compound; space group; case; method; remark; result; experiment
tetragonal Ba₂IrO₄; P4/mmm, No. 123; -; vdW-DF2; -; largest on-site spin moment 1.584 μ_B; Ba2IrO4 (I4/mmm): ordered moment 0.34 μB (for Ir, muon spin rotation)
rhombohedral SrZn₂Au₂Al₂; R3̄m, No. 166; -; DFT-PBEsol; without LO-TO splitting; highest Γ-point phonon frequency 304 cm^-1; -
orthorhombic Cs₂ZnSi; Cmcm, No. 63; -; DFT-r2SCAN; -; mh* (harmonic average over directions) 0.559 m₀; -
GaIn4AsSb4; R3m; +1.5% uniaxial strain along [0001]; DFT-PBEsol; -; V/N 32.5 Å³/atom; -
LaRe2B2; I4/mmm; -; WC+SOC; -; DOS near EF (about ±0.2 eV) 0.492 states/eV per atom; -
trigonal CdMg₃Zn₄Se₈; P3m1, No. 156; -; CAM-B3LYP+SOC; -; calculated direct gap Eg,dir 4.598 eV; -
monoclinic C₅H₅ClIP; P2₁/m, No. 11; -; PET-OMAD-S+D3(BJ) (machine-learned potential); -; V/N 14.6 Å³/atom; -
NaF5; I41/amd; -; r²SCAN+D3(BJ); -; effective mass of electrons 0.47 m₀; -
orthorhombic MoFeIr₂; Pmmm, No. 47; -; DFT-r2SCAN; not the ground state; net magnetic moment μ 0.70 μB/atom; -
rhombohedral Sb₆AlN₃As₄; R3m, No. 160; -; vdW-DF; -; calculated band gap 0.00 eV; -
tetragonal ZnAl₂Se₂S₂; P4̄, No. 81; -; DFT-HSE06; -; effective mass of electrons 0.26 m₀; -
SnGe3Se3Te; Pm; +2.25% shear strain between [010] and [100]; HSE06@PBE; -; calculated band gap 0.88 eV; -
rhombohedral LuHfN₂; R3̄m, No. 166; -; PET-OMat-S (machine-learned potential); without LO-TO splitting; highest Γ-point phonon frequency 557 cm^-1; -
BiSb₃SeTe₅; -; sheet, +1% uniaxial strain in its plane, at right angles to a shortest lattice vector; DFT-PBEsol; doubtful; EA 4.38 eV; -
Cu2HgSnS4; Ama2; -; SCAN+rVV10; -; DOS near EF (about ±0.4 eV) 0.269 states/eV per atom; -
trigonal WMo₂TaSe₈; P3m1, No. 156; -; DFT (LDA); doubtful: it includes the strain energy of another functional's geometry; heat of formation -0.67 eV per atom; -
tetragonal MgYAu₂; P4/mmm, No. 123; -; DFT-PBEsol; -; heat of formation -0.73 eV per atom; -
orthorhombic CsRbMnF₅; Pmmm, No. 47; -; LDA+U; -; net magnetic moment μ 0.50 μB/atom; -
tetragonal ZrPt₆Cu; P4/mmm, No. 123; -; EAM (force field); without LO-TO splitting; highest Γ-point phonon frequency 199 cm^-1; -
C2Cl4; P21/c; at 2 GPa; r²SCAN+D3(BJ); doubtful: two programs disagree under rev-vdW-DF2; effective mass of electrons 2.11 m₀; -
r-boron nitride; -; +4.5% shear strain between [1-100] and [11-20]; DFT-HSE06; doubtful; mh* (harmonic average over directions) 0.882 m₀; -
rhombohedral HfTi₄C₅; R3̄m, No. 166; -; DFT-r2SCAN; -; "cell length a 3.114 Å; cell length c 38.02 Å; D_calc 6.709 g/cm^3; ⟨dNN⟩ 2.192 Å; shortest Ti nearest-neighbour distance 2.184 Å; maximum first-shell Ti–neighbour separation r_max 2.186 Å"; -
cubic CSe₂ (carbon diselenide); Pa3̄, No. 205; at 6 GPa; DD-r²SCANH; -; calculated direct gap Eg,dir 2.869 eV; -
orthorhombic Ga₄AlInN₆; Cmmm, No. 65; +0.8% uniaxial strain along [001]; DFT-r2SCAN; -; lowest zone-center optical phonon frequency (negative if imaginary) 61.48 cm^-1; -